Simulation summary

r2SCAN+D3(BJ) run on SI2 in P42/mnm, on the lattice of SeI2 finished: bulk modulus B0 = 6 GPa
LDA run on rock salt niobium(IV) carbide in Fm-3m finished: bulk modulus B0 = 337 GPa; vs measured: bulk modulus 296 GPa
SevenNet-l3i5 (machine-learned potential) run on Ca2HfRuO6 in C2/m finished: bulk modulus B0 = 169 GPa
PET-OMat-S (machine-learned potential) run on VTaNbC3 in P3m1 finished: bulk modulus B0 = 290 GPa
GFN1-xTB (tight binding) run on rock salt vanadium monocarbide finished: bulk modulus B0 = 213 GPa
r2SCAN run on Ga3ScO6 in R3, on the lattice of Ga3AlO6 finished: bulk modulus B0 = 304 GPa
MACE-MPA-0 (machine-learned potential) run on cubic perovskite AlBiO3 in Pm-3m finished: bulk modulus B0 = 195 GPa
PET-MAD-S 1.6 (machine-learned potential) run on auricupride (AuCu3) finished: bulk modulus B0 = 131 GPa; vs measured: bulk modulus 152 GPa
SevenNet-0 (machine-learned potential) run on Ca2MnFeSi2 in P-4m2 finished: bulk modulus B0 = 31 GPa
PBEsol run on CsKMgTe2 in P-4m2 finished: bulk modulus B0 = 20 GPa
PBE run on Cu2O in Pn-3m finished: bulk modulus B0 = 112 GPa; vs measured: bulk modulus 105 GPa
PET-MAD-S 1.6 (machine-learned potential) run on InGaSbAs in P3m1 finished: bulk modulus B0 = 53 GPa